First-principles data

compound	space group	system	experiment	theory	remark	result
cubic Fe₂Th	Fd-3m, cubic	-	Fe2Th (I4/mmm): volume 26.69 Å³/atom (diffraction)	r²SCAN+rVV10	-	volume 17.1 Å³ per atom
monoclinic Al₂Eu₃As₄	C2/c, monoclinic	-	-	PBE+U	-	computed band gap on the k-point mesh, which may exceed the true gap (0 if below 0.1 eV) 0.61 eV
rhombohedral TiSi₃O₈	R-3m, rhombohedral	R3m-ordered, unlike-pair fraction 12%	-	SevenNet-0+D3(BJ) (machine-learned potential)	-	formation enthalpy -2.82 eV/atom
rhombohedral AlScN₂	R-3m, rhombohedral	-	-	r²SCAN	-	formation enthalpy -1.73 eV/atom
MgSn5O6	Cm	-	-	PBE	-	lattice parameter a 11.41 Å; lattice constant b 5.481 Å; c lattice constant 7.411 Å; calculated density 5.263 g cm⁻³; mean nearest-neighbor separation 2.141 Å; conventional-cell β 103.7 degrees
monoclinic Al₆P₅As	Cm, monoclinic	-	-	r²SCAN	-	hole eff. mass (directional harmonic avg.) 0.392 m0
trigonal CrMo₃N₄	P-3m1, trigonal	uniaxial strain ∥ [1-100]: -0.8%	-	PBEsol	-	volume 9.3 Å³ per atom
tetragonal SnPbAg₂Te₄	I-4, tetragonal	-	-	PBEsol	-	formation enthalpy -0.06 eV/atom
tetragonal ZnCd₂S₃	I-4m2, tetragonal	-3% biaxial strain parallel to (001)	-	PBE	-	strain along the (001) plane normal 3.789 %
tetragonal Ga₂S₂Te	I4₁md, tetragonal	-3.6% biaxial strain parallel to (001)	-	MACE-MPA-0+D3(BJ) (machine-learned potential)	-	volume 24.4 Å³ per atom
monoclinic NbFeSe₄	Cm, monoclinic	+1% biaxial strain parallel to (100)	-	LDA	doubtful: it includes the strain energy of another functional's geometry	energy relative to the unstrained structure 3.516 meV/atom
hexagonal AlB₂	P6/mmm, hexagonal	+1.5% biaxial strain parallel to (10-10)	-	WC	-	density of states within about 0.2 eV of the Fermi energy 0.130 states/eV per atom; energy relative to the unstrained structure 5.505 meV/atom; direction-averaged in-plane stress σip (positive for tension) 6.467 GPa
rhombohedral Nb₄TaN₅	R-3m, rhombohedral	-	-	PBE	-	formation enthalpy -0.94 eV/atom
hexagonal YCl₃	P6₃/m, hexagonal	-	YCl3 (C2/m): density 2.67 g/cm³	PBEsol	-	calculated density 3.521 g cm⁻³; mean nearest-neighbor separation 2.750 Å; lattice parameter a 7.335 Å; c lattice constant 3.952 Å; mean bond length between the Y site and its 9 nearest neighbours 2.805 Å
Al3PAs2	P3m1	-	-	PBEsol	-	C13 40.78 GPa; C33 149.0 GPa; C44 36.45 GPa; ν (Hill average) 0.272; calculated Vickers hardness (empirical relation) 6.254 GPa; isotropic aggregate VP 6.343 km s⁻¹
rhombohedral InBSb₂	R3m, rhombohedral	-	-	AM05	doubtful	⟨vF⟩ 4.508 10⁵ m/s
trigonal AlInP₂	P3m1, trigonal	-	-	PBE	-	volume 23.5 Å³ per atom
natalyite (VNaSi₂O₆)	-	-	-	PBE+U	-	maximum local spin moment 1.890 μB
cubic Ni₂IrFe	Fm-3m, cubic	-	-	MACE-MPA-0 (machine-learned potential)	-	C11 159.1 GPa; C12 244.2 GPa; C44 110.6 GPa
trigonal InB₂N₂P	P3m1, trigonal	-	-	PET-OMAD-S (machine-learned potential)	-	volume 11.0 Å³ per atom
monoclinic Al₂In₄P₃Sb₃	Cm, monoclinic	-	-	LDA	-	formation enthalpy -0.17 eV/atom
monoclinic Ru₃WO₈	C2/m, monoclinic	under biaxial strain of -4.5% in the (010) plane, other dimensions fixed	-	PBEsol	doubtful: the cells may differ in a second way, such as a distortion that only some of them made, so their differences needn't come from the stated change	density of states within about 0.4 eV of the Fermi energy 0.547 states/eV per atom; energy relative to the unstrained structure 88.40 meV/atom; direction-averaged in-plane stress σip (positive for tension) -28.76 GPa
rhombohedral Ga₂InYO₆	R3, rhombohedral	constrained to the ScInGa₂O₆ lattice	-	r²SCAN	-	computed band gap Eg 3.34 eV
Ta2MoCN2	Amm2	-	-	PBE	-	formation enthalpy -0.76 eV/atom